Calculated properties

With vdW-DF3-opt2, we obtain for tetragonal B$_2$NP [P$\bar{4}$m2] (pressurized to 4 GPa) a frequency of the lowest Γ-point optical mode (negative values denote imaginary frequencies) of 408.3 1/cm.
Calculations on trigonal Ag$_3$FrS$_2$ [P$\bar{3}$m1] with r²SCAN yield a frequency of the lowest Γ-point optical mode (negative values denote imaginary frequencies) of 41.21 1/cm, a relative permittivity ε$_r$ (electronic contribution, averaged over directions) of 4.310, a long-wavelength index of refraction (isotropic average) of 2.076 and a birefringence (n$_e$ − n$_o$) of -0.313.
With MACE-MPA-0 (machine-learned potential), we obtain for orthorhombic Al$_2$CuPt [Pmmm] (remark: doubtful: it relaxed to a cell whose proportions differ from the given one's by over 8%) a frequency of the lowest Γ-point optical mode (negative values denote imaginary frequencies) of 88.46 1/cm.
With GGA-PBEsol, we obtain for rhombohedral MgPb$_3$S$_4$ [R$\bar{3}$m] a frequency of the lowest Γ-point optical mode (negative values denote imaginary frequencies) of 41.04 1/cm, a directionally averaged lattice thermal conductivity κ$_L$ at 300 K of 1.288 W/(m·K), a phonon thermal conductivity perpendicular to the c-axis at 300 K of 1.207 W/(m·K), a c-axis lattice thermal conductivity at 300 K of 1.449 W/(m·K) and a κ$_l$,avg (300 K, no isotope scattering) of 1.290 W/(m·K).
Calculations on AuPbBi [F-43m] with r²SCAN yield a frequency of the lowest Γ-point optical mode (negative values denote imaginary frequencies) of 60.90 1/cm.
Calculations on 2H-WS2 [P63/mmc] with rVV10 yield a frequency of the lowest Γ-point optical mode (negative values denote imaginary frequencies) of 23.97 1/cm, a directionally averaged lattice thermal conductivity κ$_L$ at 300 K of 104.5 W/(m·K), a phonon thermal conductivity perpendicular to the c-axis at 300 K of 155.1 W/(m·K) and a κ$_l$,avg (300 K, no isotope scattering) of 139.8 W/(m·K). Experimentally, it has a thermal conductivity of 53 W/(m K) (bilayer) and a thermal conductivity of 124 W/(m K) (in the basal plane, 295 K).
Calculations on cubic Mn$_3$Ni [Pm$\bar{3}$m] with optB86b-vdW (remark: doubtful) yield a frequency of the lowest Γ-point optical mode (negative values denote imaginary frequencies) of 17.21 1/cm.
Calculations on tetragonal Al$_3$AsP$_2$ [I$\bar{4}$m2] (+1% (001) biaxial strain) with r²SCAN yield a frequency of the lowest Γ-point optical mode (negative values denote imaginary frequencies) of 118.6 1/cm, a directionally averaged lattice thermal conductivity κ$_L$ at 300 K of 54.08 W/(m·K), a phonon thermal conductivity perpendicular to the c-axis at 300 K of 62.45 W/(m·K) and a κ$_l$,avg (300 K, no isotope scattering) of 54.08 W/(m·K).
With DFT-LDA, we obtain for rhombohedral Te$_2$Zr [R$\bar{3}$m] a frequency of the lowest Γ-point optical mode (negative values denote imaginary frequencies) of 21.63 1/cm.
With BEEF-vdW, we obtain for orthorhombic AsBi$_3$Ga$_3$In [Amm2] a frequency of the lowest Γ-point optical mode (negative values denote imaginary frequencies) of 15.70 1/cm.
With Tersoff (force field), we obtain for cubic BeO [Pm$\bar{3}$n] (pressurized to 15 GPa) a frequency of the lowest Γ-point optical mode (negative values denote imaginary frequencies) of -119.6 1/cm.
With PET-OMat-S (machine-learned potential), we obtain for PtNi5 [Cmmm] a frequency of the lowest Γ-point optical mode (negative values denote imaginary frequencies) of 135.2 1/cm.